First-principles data

| formula | symmetry | case | theory | remark | result | expt. |
|---|---|---|---|---|---|---|
| MgTc4O8 | R-3m | - | SevenNet-l3i5 (machine-learned potential) | - | volume 11.7 Å³ per atom | - |
| Sn3SrBa2O9 | P4/mmm | - | PBEsol | - | volume 13.8 Å³ per atom | - |
| TiSiO4 (titanium orthosilicate) | C2 | (001)-plane biaxial strain: +2% | MS2 | doubtful | electron effective mass 7.66 electron masses | - |
| Ti2CaPbO6 | I-42m | - | PBE | without LO-TO splitting | highest zone-center phonon 773 cm⁻¹ | - |
| Si (elemental silicon) | C2/m | - | GFN1-xTB (tight binding) | - | volume 22.9 Å³ per atom | Si (Fd-3m): volume = 20.02 Å³/atom (300 K, diffraction) |
| hexagonal cadmium(II) telluride | - | - | PET-MAD-S 1.6 (machine-learned potential) | - | elastic constant C44 10.96 GPa; Poisson's ratio (Hill average) 0.343; longitudinal speed of sound in a polycrystal 3.138 km/s; transverse speed of sound in a polycrystal 1.533 km/s; elastic Debye temperature 156.4 K | CdTe (F-43m): longitudinal speed of sound = 3.08 km/s; CdTe (phase not stated): Debye temperature = 158 K (bulk value); CdTe (zincblende, F-43m): Poisson's ratio = 0.41, transverse speed of sound = 1.7 km/s (300 K) |
| Co3Ir | P-6m2 | (0001) biaxial strain, ε_∥ = +2%, ε_⊥ = 0 | PBEsol | - | mean distance to the nearest neighbour 2.485 Å; shortest distance from Co to its first shell of neighbours 2.449 Å; longest distance from Co to its first shell of neighbours 2.633 Å | - |
| Hf2SiC | P4/mmm | - | PBE | - | volume 15.9 Å³ per atom | - |
| MnNbP | Pnma | - | PBE | - | formation energy -0.82 eV per atom | - |
| InSn2NbO6 | P4/mmm | - | r2SCAN | - | calculated band gap 1.49 eV | - |
| V3Ca2LiO9 | C2 | - | PBE+U | - | formation energy -2.71 eV per atom | - |
| Al2GaAs3 | P3m1 | (0001)-plane biaxial strain: +1% | r2SCAN | - | lattice constant a 4.054 Å; lattice constant c 9.780 Å; density 4.157 g/cm³; mean distance to the nearest neighbour 2.460 Å; shortest distance from As to its first shell of neighbours 2.458 Å; longest distance from As to its first shell of neighbours 2.476 Å | - |